Formula & Symmetry & System & Functional & Computed band gap [eV] & experiment \\
\hline
TaNb2CN2 & Cm & - & DFT-LDA & 0.0 & - \\
indium hafnium oxide (In2Hf2O7) & C2/m & on the lattice of Sc2Hf2O7 & DSH & 5.8 & - \\
2H-SnS2 & P-3m1 & -3% uniaxial strain along [1-100] & DD-PBE0 & 2.0 & unstrained SnS2 (P-3m1): band gap = 2.29 eV (300 K, piezoreflectance) \\
PtAgCu & I4mm & on the lattice of AuAgCu & DFT-LDA & 0.0 & - \\
hexagonal-diamond Ge & P63/mmc & -1.5% uniaxial strain along [1-100] & B3LYP & 0.9 & - \\
lanthanum indium aluminum nitride (LaInAl2N4) & I-4 & on the lattice of YInAl2N4 & DFT-LDA & 1.2 & - \\
cesium rubidium phosphide (CsRb2P) & Fm-3m & - & DFT (PBEsol) & 1.0 & - \\
Ti3Cu intermetallic & Pm-3n & on the lattice of Ti3Au & r2SCAN meta-GGA & 0.0 & - \\